Simulation summary

At the DFT-PBEsol level, ZrNbSi₂ (Pmc2₁, No. 26) shows a cell volume per atom of 16.1 Å³/atom.

In experiments on CdTiO3 (R-3), the volume is 11.85 Å³/atom (diffraction). According to DFT-PBEsol, ilmenite CdTiO₃ (R3̄, No. 148) has a cell volume per atom of 11.8 Å³/atom.

At the DFT (LDA) level, In₃GaSbP₃ (R3m, No. 160) (-1.5% biaxial strain in the (0001) plane) shows a cell volume per atom of 24.9 Å³/atom.

In the lab, AlPO4 (I-4) shows a volume of 12.94 Å³/atom (diffraction). At the MACE-MPA-0 (machine-learned potential) level, AlPO₄ (I4̄, No. 82) shows a cell volume per atom of 16.4 Å³/atom.

According to CHGNet 0.3.0 (machine-learned potential), LaLuO3 (P3m1) has a cell volume per atom of 14.7 Å³/atom.

At the MACE-MPA-0 (machine-learned potential) level, SnGe4Pb (P21) shows a cell volume per atom of 27.9 Å³/atom.

At the MACE-MPA-0+D3(BJ) (machine-learned potential) level, GeSiC₂ (P6̄m2, No. 187) (+0.75% biaxial strain in the (0001) plane) shows a cell volume per atom of 15.5 Å³/atom.

At the PET-OMat-S (machine-learned potential) level, In₂GaAs₂Sb (Imm2, No. 44) shows a cell volume per atom of 29.7 Å³/atom.

According to r2SCAN+D4, CdZn₃S₄ (P3m1, No. 156) (+0.75% biaxial strain in the (10-10) plane) has a cell volume per atom of 20.9 Å³/atom.

According to SCAN, ReW2O9 (P-3m1) (-3% uniaxial strain along [11-20]) has a cell volume per atom of 13.4 Å³/atom.

As measured, Mo (Im-3m) at ambient pressure has a volume of 15.59 Å³/atom (diffraction). According to PET-OMat-S (machine-learned potential), Mo (Im-3m) (at 4 GPa) has a cell volume per atom of 15.5 Å³/atom.

In the lab, unstrained LaInO3 (Pnma) shows a volume of 13.97 Å³/atom (295 K, diffraction). According to PET-MAD-S 1.6 (machine-learned potential), orthorhombic LaInO₃ (-1% biaxial strain in the (001) plane) has a cell volume per atom of 13.9 Å³/atom.

At the PET-OMAD-S (machine-learned potential) level, La₂NiZnS₆ (R3̄, No. 148) shows a cell volume per atom of 19.1 Å³/atom.

At the DFT-PBEsol level, TiSiO₄ (C2/m, No. 12) (+1.5% uniaxial strain along [010]) shows a cell volume per atom of 10.1 Å³/atom.

Experiment gives unstrained SiO2 (C2221) a volume of 15.08 Å³/atom (diffraction). At the MACE-MPA-0 (machine-learned potential) level, orthorhombic tridymite (SiO₂) (C222₁, No. 20) (+0.75% biaxial strain in the (001) plane) shows a cell volume per atom of 16.0 Å³/atom.

At the DFT-PBE level, LiAgTaNbO₆ (R3, No. 146) shows a cell volume per atom of 12.0 Å³/atom.

According to PBE+D3(BJ), W2TiReS8 (P3m1) (+2% uniaxial strain along [11-20]) has a cell volume per atom of 17.7 Å³/atom.

At the revPBE level, BaSrRu₂O₆ (Imm2, No. 44) shows a cell volume per atom of 13.2 Å³/atom.

According to Stillinger-Weber (force field), Zn₂SSe (P6₃mc, No. 186) (+2% biaxial strain in the (0001) plane) has a cell volume per atom of 21.9 Å³/atom.

According to PBE+U, Na2Ni2Ge2O7 (Ama2) has a cell volume per atom of 13.7 Å³/atom.

According to DFT (LDA), CoNbAl6 (C2/m) has a cell volume per atom of 14.3 Å³/atom.

According to PET-MAD-S 1.6 (machine-learned potential), W₃Mo₂Si₁₀ (Fmmm, No. 69) (+3% uniaxial strain along [100]) has a cell volume per atom of 13.6 Å³/atom.

According to DFT (LDA), ZrTi₃Si₄ (Pm, No. 6) (-0.5% biaxial strain in the (001) plane) has a cell volume per atom of 14.8 Å³/atom.

At the DFT-PBE level, Mg₂InSbO₂ (I4/mmm, No. 139) (at 4 GPa) shows a cell volume per atom of 16.1 Å³/atom.

At the DFT-PBEsol level, Ge3Si (P63mc) (-1.6% biaxial strain in the (0001) plane) shows a cell volume per atom of 21.6 Å³/atom.

At the PBE+D3(BJ) level, TiHf₂S₆ (P3̄m1, No. 164) shows a cell volume per atom of 20.4 Å³/atom.

At the PET-OMAD-S (machine-learned potential) level, MgZn₅Se₆ (Pmm2, No. 25) shows a cell volume per atom of 23.0 Å³/atom.

At the MACE-MPA-0 (machine-learned potential) level, Ga2AlPAs2 (P3m1) shows a cell volume per atom of 22.6 Å³/atom.

At the MACE-MPA-0 (machine-learned potential) level, TiMoSi₄ (F222, No. 22) shows a cell volume per atom of 13.7 Å³/atom.

According to Stillinger-Weber (force field), CdZn₂Te₃ (Cm, No. 8) (Cm order with 39% unlike pairs) has a cell volume per atom of 30.1 Å³/atom.

According to DFT (LDA), TiTaCo₆ (P4/mmm, No. 123) (+3.6% uniaxial strain along [100]) has a cell volume per atom of 11.1 Å³/atom.

According to PET-OMAD-S (machine-learned potential), Mg₂Cd₄Se₃Te₃ (P3m1, No. 156) has a cell volume per atom of 30.6 Å³/atom.